First-principles data

GeS$_{2}$ (space group Pmc2$_{1}$, orthorhombic) | DFT (PBE) | average volume per atom: 28.6 Å³ per atom [observed: GeS2 (I-42d): volume = 22.88 Å³/atom (diffraction)]
pyrargyrite Ag$_{3}$SbS$_{3}$ | r2SCAN+rVV10 | magnetic moment per atom: 0.00 Bohr magnetons per atom